First-principles data

monoclinic AlGa2PAs2 [Pm, monoclinic], -2% biaxial strain in the (001) plane | PBEsol | effective mass of electrons 0.17 m_0
hexagonal MoWS2Se2 [P-6m2, hexagonal] | PBE+D3(BJ) (remark: doubtful) | total (electronic + ionic) dielectric constant 13
hexagonal CuCsI3 [P6_3/mmc, hexagonal] | PET-OMat-S (machine-learned potential) (remark: without LO-TO splitting) | highest-frequency Γ mode without LO–TO splitting 118 cm⁻¹
rhombohedral ordered Sc0.8In0.2N [R-3m, rhombohedral], +1% biaxial strain in the (0001) plane | LDA | effective mass of electrons 0.37 m_0
TaGe [F-43m] | PBE | volume 25 Å^3/atom
monoclinic CoFe7 [C2/m, monoclinic], +3% uniaxial strain along [001] | PBE | DOS near EF (about ±0.2 eV) 0.759 states/eV per atom | near-EF spin polarization 20.02 % | largest on-site spin moment 2.486 μB | ΔE vs. the undeformed cell 6.463 meV per atom | uniaxial stress (tension positive) 6.045 GPa
orthorhombic boron nitride [Fmm2, orthorhombic], -3% uniaxial strain along [001], other dimensions held | GW (G0W0@PBEsol) | calculated band-gap energy 5.2 eV; vs measured: unstrained BN (h-BN, P63/mmc): band gap 6.1 eV
Ga2Al2SiO8 [C2/m], -0.8% biaxial strain in the (001) plane | PBE | maximum distance from Al to its first-shell neighbors 2.006 Å | lattice strain perpendicular to the (001) planes 0.489 %
tetragonal MgLi2I4 [P-42m, tetragonal] | PBEsol | calculated minimum direct band gap 3.587 eV
trigonal Hg3S2Se [P3m1, trigonal], at 2 GPa | PET-OMAD-S (machine-learned potential) | lowest zone-centre optic mode frequency (negative when imaginary) 15.37 cm⁻¹
trigonal Cd6Se5Te [P3m1, trigonal] | Stillinger-Weber (force field) | volume 29 Å^3/atom
hexagonal Au5Sr [P6/mmm, hexagonal] | r²SCAN (remark: doubtful) | cell length c 4.609 Å; vs measured: a = 5.627, c = 4.616 Å (diffraction)
rhombohedral V3MnLi2O8 [R3m, rhombohedral] | MACE-MPA-0 (machine-learned potential) (remark: without LO-TO splitting) | highest-frequency Γ mode without LO–TO splitting 628 cm⁻¹
rhombohedral Ge2Bi2Te5 [R3m, rhombohedral], -1% uniaxial strain along [1-100] | rev-vdW-DF2 | average strain perpendicular to the loading direction 0.285 %
cubic strontium [Im-3m, cubic], -0.8% biaxial strain in the (001) plane | PBEsol+D3(BJ) | DOS near EF (about ±0.2 eV) 1.123 states/eV per atom
beta-tin silicon | WC | DOS near EF (about ±0.2 eV) 0.362 states/eV per atom | average Fermi velocity 12.60 10⁵ m/s | relative energy vs. the R-3 polymorph 87.60 meV per atom
rhombohedral AlGaIn2Sb4 [R3m, rhombohedral] | PBE+D3(BJ) | c44 20.93 GPa | Poisson's ratio νH in the Hill approximation 0.280 | empirical Vickers hardness estimate 3.549 GPa | aggregate compressional wave velocity VP 3.837 km s⁻¹ | isotropic aggregate VS 2.121 km s⁻¹ | θD^el 220.9 K
TiNb3O8 [Immm] | SCAN | DOS near EF (about ±0.4 eV) 0.346 states/eV per atom
hexagonal CrZrN2 [P-6m2, hexagonal] | PET-OMat-S (machine-learned potential) (remark: not the ground state) | ΔEf -1.0 eV per atom
monoclinic AlInAsSb [Pm, monoclinic], +2.25% uniaxial strain along [100], other dimensions held | r²SCAN | avg. NN distance rNN 2.597 Å | smallest first-neighbour distance of arsenic 2.485 Å | maximum distance from As to its first-shell neighbors 2.742 Å
ZnMgPI, sheet | PBE+D3(BJ) | calculated band-gap energy 1.1 eV
orthorhombic AgMo [Cmmm, orthorhombic], +0.75% shear strain between [010] and [100] | AM05 | DOS near EF (about ±0.2 eV) 0.676 states/eV per atom | average Fermi velocity 5.635 10⁵ m/s | ΔE vs. the undeformed cell 0.384 meV per atom | shearing stress (τ) 1.046 GPa
trigonal Pb3S2Se [P-3m1, trigonal] | SevenNet-0 (machine-learned potential) (remark: without LO-TO splitting) | highest-frequency Γ mode without LO–TO splitting 221 cm⁻¹
Al3B3N4Sb2 [P3m1] | PBE+D3(BJ) (remark: doubtful: the cell may not be fully relaxed) | D_calc 3.019 g/cm³ | cell length c 30.73 Å